{"formula": "Cd4HgS4Te", "sg": "Imm2", "xc": "HSEsol", "remark": "doubtful", "harmonic average of the effective mass of holes over crystal directions [m_0]": 0.564}
{"formula": "CrNi3", "sg": "P6_3/mmc", "case": "neutral Ni vacancy, supercell size: 24 atoms, chemical potential limit: Ni-rich", "xc": "vdW-DF-cx", "remark": "doubtful: it includes the strain energy of another functional's geometry", "ΔEf [eV]": 2.22}
{"formula": "shortite C3Ca2Na2O9", "case": "B dopant on a C site (site 1 of 2), site fraction 1/6", "xc": "hybrid DFT (HSE06)", "calculated widest DOS gap near the Fermi level EF [eV]": 4.601, "calculated E_LUMO − E_HOMO [eV]": 1.858, "total spin magnetic moment of the cell [Bohr magnetons]": 1, "maximum atom-resolved spin moment [Bohr magnetons]": 0.352, "measured": "undoped C3Ca2Na2O9 (Amm2): optical gap 6.05 eV (powder, UV cutoff edge in diffuse reflectance)"}
{"formula": "Ga8Se5Te3", "sg": "Pm", "case": "neutral Te self-interstitial, vs. pure elements, 32 atoms/cell", "xc": "TM", "remark": "doubtful: it includes the strain energy of another functional's geometry", "ΔEf [eV]": 1.72}
{"formula": "Ir3La8SeTe4", "sg": "R-3m", "case": "neutral La-on-Ir antisite defect, vs. pure elements, 32 atoms/cell", "xc": "hybrid DFT (HSE06)", "remark": "doubtful: it includes the strain energy of another functional's geometry", "ΔEf [eV]": 3.87}
{"formula": "Ba2PdSn6", "sg": "P-3m1", "case": "(10-10) face, 11.9 Å slab", "xc": "hybrid DFT (HSE06)", "remark": "doubtful", "electron work function [eV]": 2.93}
{"formula": "CaFSe2Y", "sg": "P4/nmm", "case": "(100) face, 7.9 Å slab", "xc": "r2SCAN+D3(BJ)-ATM", "ionization energy [eV]": 5.07}
{"formula": "BiIrY", "sg": "P-62m", "case": "(10-10) face, 13.1 Å slab", "xc": "DFT (PBEsol)", "calculated band gap [eV]": 0.00}
{"formula": "LaPd9In2", "sg": "P4/mmm", "xc": "DFT (r2SCAN)", "density of electronic states g(E) within roughly 0.4 eV on either side of the Fermi level [states/eV per atom]": 0.601}
{"formula": "AlIn2N4Sc", "sg": "I-4", "case": "(100) face, 12.0 Å slab", "xc": "r2SCAN+D3(BJ)", "electron affinity χ [eV]": 5.03}
{"formula": "CdSnTe2", "sg": "P4/mmm", "xc": "rMS-RPBEl", "density of electronic states g(E) within roughly 0.4 eV on either side of the Fermi level [states/eV per atom]": 0.249}
{"formula": "AlInPSb", "sg": "Pmm2", "case": "neutral P-on-In antisite defect (site 2 of 3), vs. pure elements, 24 atoms/cell", "xc": "vdW-DF-C09", "ΔEf [eV]": 1.74}
{"formula": "Cl6CrNaRb2", "sg": "Fm-3m", "case": "Zn dopant on a Cr site, site fraction 1/4", "xc": "B3LYP", "calculated widest DOS gap near the Fermi level EF [eV]": 2.981, "total spin magnetic moment of the cell [Bohr magnetons]": 8, "maximum atom-resolved spin moment [Bohr magnetons]": 2.593}
{"formula": "CLi2N2", "sg": "I4/mmm", "case": "(100) face, 7.3 Å slab", "xc": "DFT (r2SCAN)", "surface energy per unit area [J m-2]": 0.43}
{"formula": "orthorhombic CuGeO3", "case": "Ag dopant on a Ge site, site fraction 1/8", "xc": "rVV10", "remark": "not the ground state", "total spin magnetic moment of the cell [Bohr magnetons]": 5, "maximum atom-resolved spin moment [Bohr magnetons]": 0.607}
{"formula": "CuMgP", "sg": "P-62m", "case": "(10-10) face, 10.9 Å slab", "xc": "BEEF-vdW", "density of electronic states g(E) within roughly 0.2 eV on either side of the Fermi level [states/eV per atom]": 0.090}
{"formula": "Ag6Au2Sb", "sg": "Immm", "case": "(010) face, 13.0 Å slab", "xc": "r2SCAN+rVV10", "surface energy per unit area [J m-2]": 1.20}
{"formula": "AlN2W", "sg": "P3m1", "case": "(11-20) face, 7.5 Å slab", "xc": "MS-PBEl", "electron work function [eV]": 3.52}
{"formula": "AgCu2MnSe4", "sg": "I-42m", "case": "Pb substituting for Mn, 1 in 4", "xc": "r2SCAN+rVV10", "density of electronic states g(E) within roughly 0.4 eV on either side of the Fermi level [states/eV per atom]": 0.637, "spin polarization near EF [%]": 17.56, "total spin magnetic moment of the cell [Bohr magnetons]": 7.338, "maximum atom-resolved spin moment [Bohr magnetons]": 3.921}
{"formula": "Al2Fe3Ti", "sg": "P4/mmm", "xc": "DFT (PBEsol)", "E_f [eV per atom]": -0.41}
{"formula": "Ag3Pd2Pt", "sg": "P-3m1", "xc": "PET-OMat-S (machine-learned potential)", "elastic stiffness coefficient c44 [GPa]": 34.08, "ν (Hill average)": 0.362}
{"formula": "BaCl4Pb", "sg": "P4/mmm", "case": "(101) face, 8.2 Å slab", "xc": "optB88-vdW", "surface energy per unit area [J m-2]": 0.33}
{"formula": "AlAsGa4Sb4", "sg": "Cm", "case": "(010) face, 8.5 Å slab", "xc": "HISS", "ionization energy [eV]": 5.30}
{"formula": "HfPt4S2Se8", "case": "Br dopant on a Se site (site 6 of 8) in a sheet, site fraction 1/16", "xc": "rev-vdW-DF2", "remark": "doubtful: the cells may differ in a second way, such as a distortion that only some of them made, so their differences needn't come from the stated change", "calculated widest DOS gap near the Fermi level EF [eV]": 0.348}
{"formula": "PdAsO4", "sg": "I41md", "case": "(110) surface, 9.2 Å film", "xc": "DFT (LDA)", "density of electronic states g(E) within roughly 0.2 eV on either side of the Fermi level [states/eV per atom]": 0.360}
{"formula": "GeNiZr", "sg": "Pnma", "case": "(001) face, 7.3 Å slab", "xc": "r2SCAN+rVV10", "surface energy per unit area [J m-2]": 2.69}
{"formula": "AgAu5Sb", "sg": "P4/mmm", "xc": "DFT (r2SCAN)", "unit-cell edge length a [Å]": 4.097, "cell parameter along the c axis [Å]": 8.216, "theoretical density [g/cm^3]": 14.62, "average nearest-neighbor distance ⟨dNN⟩ [Å]": 2.877, "average distance d_avg from Ag to the 12 nearest atoms [Å]": 2.921}
{"formula": "Co4CuNi", "sg": "R3", "case": "neutral Cu vacancy, supercell of 24 atoms", "xc": "DFT (PBEsol)", "density of electronic states g(E) within roughly 0.4 eV on either side of the Fermi level [states/eV per atom]": 1.081, "spin polarization near EF [%]": -64.33, "total spin magnetic moment of the cell [Bohr magnetons]": 29.03, "maximum atom-resolved spin moment [Bohr magnetons]": 1.736}
{"formula": "AgAu3Ca4Pb8", "sg": "I-42m", "xc": "hybrid DFT (HSE06)", "remark": "doubtful: it includes the strain energy of another functional's geometry", "enthalpy of mixing ΔH_mix from the P4/nmm end members CaAgPb2 and CaAuPb2 [meV per atom]": -1.601}
{"formula": "CuSeY2", "sg": "Cmcm", "xc": "PET-OMAD-S (machine-learned potential)", "E_f [eV per atom]": -1.05}
{"formula": "Pt9Sc2Zn", "sg": "P4/mmm", "case": "neutral Sc vacancy, vs. pure elements, 24 atoms/cell", "xc": "r2SCAN+SOC", "remark": "doubtful: it includes the strain energy of another functional's geometry", "ΔEf [eV]": 5.58}
{"formula": "Nb2Co2GaSb", "sg": "I-42d", "case": "(110) surface, 6.1 Å film", "xc": "DFT (LDA)", "electron work function [eV]": 4.11}